## rhombohedral GdLuO3 (R3c, rhombohedral)
DFT-HSE06 results
theoretical least direct gap: 5.81 eV

## orthorhombic Cr2GeAsO8 (Imm2, orthorhombic)
DFT-r2SCAN results
theoretical least direct gap: 0.44 eV

## monoclinic SrBiO3
DFT-HSE06 results
theoretical least direct gap: 2.02 eV

## RbLiFeTe2 (I-4m2)
DFT-r2SCAN results
theoretical least direct gap: 0.66 eV

## triclinic BeB2O4 (P-1, triclinic)
DFT-HSE06 results
theoretical least direct gap: 9.42 eV
density: 3.18 g/cm³
energy above competing phases: 12 meV/atom

## trigonal CsHg2I5 (P321, trigonal)
DFT-HSE06 results
theoretical least direct gap: 2.26 eV

## orthorhombic BaGdAuSe3 (Cmcm, orthorhombic)
r2SCAN+rVV10 results
theoretical least direct gap: 1.70 eV

## cubic Tl4VBr6 (Im-3m, cubic)
r2SCAN+U+rVV10 results
theoretical least direct gap: 2.07 eV

## Ba2FeSnO6 (I4/mmm)
DFT-r2SCAN results
theoretical least direct gap: 1.02 eV

## monoclinic LiV3O6 (Cm, monoclinic)
DFT-r2SCAN results
theoretical least direct gap: 0.33 eV

## monoclinic SbSe2I7 (P2_1/m, monoclinic)
DFT-HSE06 results
theoretical least direct gap: 1.10 eV

## CrTaO4 (I41md)
r2SCAN+U results
theoretical least direct gap: 2.66 eV
lab value: CrTaO4 (alloy, P42/mnm): band gap 2.82 eV (UV-vis diffuse reflectance)